First-principles data

Calculations on Bi2Te3 (space group R-3m) with r2SCAN+rVV10 yield a calculated lowest direct bandgap of 0.678 eV. Experimentally, it has a smallest direct gap of 0.18 eV. With PBE, we obtain for In3Br2I (space group P-6m2) a calculated lowest direct bandgap of 0.832 eV. Calculations on ordered W0.5Mo0.5SSe (space group Cm) with PBE+D3(BJ) yield a calculated lowest direct bandgap of 1.294 eV. Experiment gives W0.5Mo0.5SSe (alloy, P63/mmc) an optical gap of 1.74 eV (nanostructure, UV-Vis absorbance). Calculations on 3R-MoS2 (uniaxially strained by +0.8% along [11-20]) with GW (G₀W₀@PBE) yield a calculated lowest direct bandgap of 2.267 eV.